| Crystal | Symmetry | Case | Method | Remark | Result | expt. |
|---|---|---|---|---|---|---|
| Pt5Ni3Ge2Si6 | Pm | - | PET-OMat-S (machine-learned potential) | - | modulus of rigidity (Hill average) 58.30 GPa; VRH Young's modulus 155.8 GPa | - |
| PbSnO2Se | No. 107 | - | GGA-PBEsol | - | cell parameter a 3.720 angstrom; length of lattice vector c 12.63 angstrom; density ρ 8.298 g/cm3; mean nearest-neighbour (NN) spacing 2.377 angstrom | - |
| silicon carbide | No. 40 | - | GFN1-xTB (tight binding) | - | atomic volume 12.1 Å^3/atom | SiC (R3m): volume = 10.33 Å³/atom (diffraction) |
| MgCd2Zn3O6 | No. 156 | +2% biaxial strain parallel to (0001) | PBE+D3(BJ) | doubtful: the gap is so narrow that the bands may be inverted | harmonic mean of the directional hole effective masses 0.507 m_0 | - |
| ordered In0.5Ga0.5S | - | two-dimensional crystal, at the lattice parameters of InGaSe2 | rSCAN | doubtful | CBM depth below vacuum 4.74 eV | - |
| tetragonal PbTiO3 | P4mm | +3% uniaxial strain along [110] | GLLB-SC | - | calculated band gap E_g 3.07 eV | - |
| AuCu3Sn4 | No. 5 | (001) plane strained biaxially by +1%, remaining dimensions unchanged | r²SCAN+rVV10 | - | DOS within ~0.4 eV of E_F 0.320 states/eV per atom | - |
| fergusonite YNbO4 | C2/c | - | GGA-PBE | doubtful: it includes the strain energy of another functional's geometry | E − E(P2/c) -4.78 meV/atom | - |